Computed values

| Formula | Symmetry | Case | Theory | Remark | Result | experiment |
|---|---|---|---|---|---|---|
| AgBF₄ | No. 63 | - | PBE | - | Debye temperature from elastic constants 178.5 K | - |
| Sb₂Te₃ | - | ultrathin sheet, -1% in-plane biaxial strain | PBE+D4 | - | wavenumber of the lowest-lying optical phonon at the Brillouin zone centre (negative if imaginary) 48.62 cm^-1 | - |
| HgCdSe₂ | No. 156 | - | LDA | without LO-TO splitting | highest optical phonon frequency at Γ 200 cm^-1 | - |
| Ga₂PAs | No. 31 | biaxial ε∥ = -2%, (001) plane | PBEsol+D3 | - | calculated direct band gap 1.179 eV | GaP0.5As0.5 (alloy, F-43m): smallest direct gap = 2.04 eV (polycrystal, 1e+17 carriers per cm³, 300 K, electroreflectance) |
| TiGe | P63/mmc | - | PBE | - | Fermi velocity averaged over the Fermi surface 3.079 10⁵ m/s | - |
| beta-Ga₂O₃ | - | biaxial ε∥ = -1.2%, (001) plane | PBEsol | - | lattice parameter a 12.13 angstrom; b-axis length 3.013 angstrom; unit-cell edge length c 5.860 angstrom; D_calc 5.983 g/cm3; mean nearest-neighbor separation 1.862 angstrom; distance from oxygen to the closest atom in its first coordination shell 1.836 angstrom | Ga2O3 (C2/m): a = 4.982, c = 13.433 Å (298 K, on the paper's own axes); unstrained Ga2O3 (beta, C2/m): density = 5.88 g/cm³ |
| alpha-WC | - | biaxial ε∥ = +3%, (0001) plane | PBE | - | out-of-plane strain ε⊥ for the (0001) orientation -1.020 % | - |
| Mn2SSe | R-3m | +1.5% biaxial strain in the (0001) plane | SevenNet-0 (machine-learned potential) | - | elastic strain energy 3.209 meV atom⁻¹; average in-plane stress (σxx + σyy)/2 (tensile > 0) 1.835 GPa | - |
| Ti₄C₃N | No. 221 | uniaxial strain ε = +3% along [001] | GFN1-xTB (tight binding) | without LO-TO splitting | highest optical phonon frequency at Γ 553 cm^-1 | - |
| SnGe₄SeTe₄ | No. 8 | (100) biaxial strain, ε∥ = -3%, ε⊥ = 0 | r2SCAN+rVV10 | - | mean nearest-neighbor separation 2.784 angstrom; distance from germanium to the closest atom in its first coordination shell 2.783 angstrom; largest Ge–ligand distance in the first coordination shell 3.044 angstrom | - |
| A15 PtMo₃ | No. 223 | - | PBEsol+SOC | - | mean density of states in a window of roughly ±0.2 eV centred on EF 0.960 states/eV per atom | - |
| Sc2InN3 | P-3m1 | -2.4% biaxial strain in the (0001) plane | PET-MAD-S 1.6 (machine-learned potential) | - | elastic strain energy 20.43 meV atom⁻¹; average in-plane stress (σxx + σyy)/2 (tensile > 0) -12.17 GPa | - |
| Pd4GeSi | C2/m | -3.6% biaxial strain in the (001) plane | MACE-MPA-0 (machine-learned potential) | doubtful | elastic strain energy 22.72 meV atom⁻¹; average in-plane stress (σxx + σyy)/2 (tensile > 0) -6.184 GPa | - |
| Zr2SnGeO8 | I-42m | - | PBE | - | V/N 11.3 Å3/atom | - |
| Nb₂ZrHfN₄ | No. 25 | biaxial ε∥ = -2%, (001) plane | r²SCAN | - | V/N 10.9 Å3/atom | - |
| PdSe | No. 84 | - | MACE-MPA-0 (machine-learned potential) | - | V/N 20.9 Å3/atom | PdSe (P42/mbc): volume = 19.50 Å³/atom (153 K, diffraction) |
| cubic TiC | - | uniaxial strain ε = +1% along [001] | PBE | - | V/N 10.2 Å3/atom | unstrained TiC (Fm-3m): volume = 10.13 Å³/atom (diffraction) |
| InGaO3 | R-3 | - | PBE | - | calculated band gap Eg 1.45 eV | InGaO3 (β-Ga2O3 type, C2/m): band gap = 3.3 eV (approximate) |
| Mo₃S₅Te | - | ultrathin sheet | r2SCAN+rVV10 | doubtful | E_vac − E_VBM 5.43 eV | - |
| ZrO2 | I4/m | - | PET-OMat-S (machine-learned potential) | - | V/N 14.9 Å3/atom | ZrO2 (P21/c): volume = 11.72 Å³/atom (diffraction) |
| TaNbO4 | Cmmm | at 20 GPa | r²SCAN | - | largest Nb–ligand distance in the first coordination shell 2.044 angstrom; relative volume change -6.368 % | - |
| β-Si₃N₄ | - | sheared by +3% between the [11̄00] and [112̄0] axes | GFN1-xTB (tight binding) | - | effective mass of electrons 1.28 m0 | Si3N4 (amorphous): electron mass = 0.5 m_e (film, approximate value) |
| Ga₃N₂Sb | No. 156 | - | PBEsol | - | V/N 15.7 Å3/atom | - |
| RuSrO₃ | No. 123 | - | WC | - | mean density of states in a window of roughly ±0.4 eV centred on EF 0.696 states/eV per atom; maximum atom-resolved spin moment 0.866 Bohr magnetons | RuSrO3 (perovskite, Pnma): ordered moment = 1.4 μB (for Ru, neutron diffraction) |
| Al₄As₃Sb | No. 160 | biaxial ε∥ = +2.4%, (101̄0) plane | PET-OMAD-S+D3(BJ) (machine-learned potential) | - | V/N 24.3 Å3/atom | - |
| Ni₃Pt₃GeSi₂ | No. 119 | biaxial ε∥ = +0.75%, (001) plane | PBE | - | V/N 14.9 Å3/atom | - |
| Cu2S | Pn-3m | - | GLLB-SC | doubtful | hole eff. mass (directional harmonic avg.) 0.813 m0 | Cu2S (P21/c): hole mass = 1.82 m_e (2.2e+19 carriers per cm³, 300 K, undoped) |
| MoMn4SiC | Cmc21 | - | PBE | - | formation energy per atom -0.21 eV atom⁻¹ | - |
| MnAu | C2/m | -1.5% biaxial strain in the (100) plane, other dimensions held | rSCAN | - | mean density of states in a window of roughly ±0.4 eV centred on EF 0.493 states/eV per atom; maximum atom-resolved spin moment 3.938 Bohr magnetons | unstrained MnAu (CsCl type, tetragonally distorted at room temperature, P4/mmm): ordered moment = 4.6 μB (for Mn, extrapolated to 0 K) |
| CaI₂ | - | ultrathin sheet | rSCAN | - | E_vac − E_VBM 7.11 eV | - |
| Zn₅MgO₆ | No. 157 | biaxial ε∥ = +2%, (101̄0) plane | PBE0@PBE | - | calculated direct band gap 3.450 eV | - |
| SnGe | No. 186 | - | revTPSS | - | V/N 28.9 Å3/atom | - |